First-principles data

When Ba<sub>4</sub>Mg<sub>4</sub>AlGa<sub>3</sub> in No. 107 is calculated with HSE06, the theoretical band gap is 0.0 eV.
We ran PBEsol on Cu3Sb in Pm-3m and found that its theoretical band gap is 0.0 eV.
We ran HISS+SOC on TaCo2Al5 in I4/mmm (at 3 GPa) and found that its theoretical band gap is 0.0 eV.
We ran PBE0 on Bi<sub>2</sub>Se<sub>2</sub>Te in No. 160 (+3% (0001) biaxial strain, out-of-plane dimension fixed) and found that its theoretical band gap is 1.3 eV. In the lab, unstrained Bi2Se2Te (alloy, R-3m) shows a band gap of 0.25 eV (ARPES at 10-80 K).
We ran PBEsol on VMoPd<sub>8</sub> in No. 83 (lattice parameters set to VMoNi<sub>8</sub> values) and found that its theoretical band gap is 0.0 eV.
We ran GLLB-SC on CaSn<sub>2</sub>Te<sub>3</sub> in No. 164 ((0001) biaxial strain, ε = +2%) and found that its theoretical band gap is 1.1 eV.
When NaLi2CrO4 in I-42m is calculated with WC, the theoretical band gap is 0.0 eV.
When FeSbO4 in I41md (-1.2% biaxial strain in the (001) plane) is calculated with HSE06, the theoretical band gap is 2.8 eV.
When C<sub>16</sub>H<sub>10</sub>HgN<sub>4</sub>S<sub>4</sub> in No. 5 is calculated with HSE06+D3, the theoretical band gap is 3.6 eV.
We ran HSE06 on NaPtO6I in P312 and found that its theoretical band gap is 3.3 eV.
When KRbCd<sub>2</sub>Sb<sub>2</sub>Cl<sub>12</sub> in No. 5 (lattice parameters set to KRbCd<sub>2</sub>Ir<sub>2</sub>Cl<sub>12</sub> values) is calculated with HSE06, the theoretical band gap is 4.2 eV.
We ran rMS-RPBEl on Co6AlGa in P4/mmm (+0.75% biaxial strain in the (110) plane) and found that its theoretical band gap is 0.0 eV.
We ran rVV10 on C28H14S2 in P-1 (remark: doubtful: the cell isn't fully relaxed) and found that its theoretical band gap is 1.3 eV.
When ZrRuSi in No. 62 (+2.4% [001] uniaxial strain, lateral dimensions fixed) is calculated with PBEsol, the theoretical band gap is 0.0 eV. As measured, unstrained ZrRuSi (Fe2P type, P-62m) has a band gap of 0 eV (a metal, no gap).
We ran CAM-B3LYP+SOC on SrCaCr2O8 in I-4m2 and found that its theoretical band gap is 7.1 eV.
When Ba<sub>5</sub>MgTe<sub>5</sub>S in No. 8 is calculated with HSE06, the theoretical band gap is 2.3 eV.
When Ti<sub>3</sub>SSe<sub>2</sub>Te<sub>3</sub> in No. 156 is calculated with r²SCAN+rVV10, the theoretical band gap is 0.0 eV.
When GeSi<sub>8</sub>C in No. 160 (uniaxial [11-20] strain of -4.5%) is calculated with r²SCAN, the theoretical band gap is 0.0 eV.
When BaHgAsF in No. 129 (lattice parameters set to BaCdAsF values) is calculated with MS0, the theoretical band gap is 0.0 eV.
When Nb<sub>2</sub>S<sub>9</sub> in No. 15 is calculated with rev-vdW-DF2, the theoretical band gap is 0.9 eV.
When Na4CuI5 in R-3m is calculated with GW (G0W0@r²SCAN), the theoretical band gap is 3.5 eV.
When SrCuSBr in P4/nmm is calculated with CAM-B3LYP, the theoretical band gap is 4.5 eV.
We ran HSE06+D3(BJ) on Zr<sub>2</sub>I<sub>5</sub>Cl in No. 38 (remark: doubtful: this method may have relaxed the cell to another structure than the given one) and found that its theoretical band gap is 0.5 eV.
When LaMg<sub>2</sub>Si<sub>2</sub> in No. 164 is calculated with r²SCAN, the theoretical band gap is 0.0 eV.
When Ba<sub>2</sub>ScAl<sub>3</sub>O<sub>8</sub> in No. 143 is calculated with HSE06, the theoretical band gap is 5.3 eV.
We ran DSH on C<sub>7</sub>H<sub>3</sub>F<sub>2</sub>N in No. 11 (pressurized to 1 GPa) and found that its theoretical band gap is 6.1 eV.
We ran HSE06 on MgMnF6 in P312 and found that its theoretical band gap is 4.9 eV.
We ran sX-LDA on Cs<sub>2</sub>HfBr<sub>5</sub>I in No. 107 ((110) biaxial strain, ε = +1%) and found that its theoretical band gap is 3.3 eV.
We ran HSE06 on V<sub>3</sub>PO<sub>7</sub> in No. 160 (parallel (FM) spin order) and found that its theoretical band gap is 2.8 eV.
We ran HSE12s on Cd3HfSe2Br6 in P21/c and found that its theoretical band gap is 3.3 eV.
When CrWN<sub>2</sub> in No. 160 (parallel (FM) spin order) is calculated with HSE06, the theoretical band gap is 0.0 eV.
We ran HSE06 on LuBiO4 in P21/c (+1% uniaxial strain along [001], other dimensions held) and found that its theoretical band gap is 2.3 eV.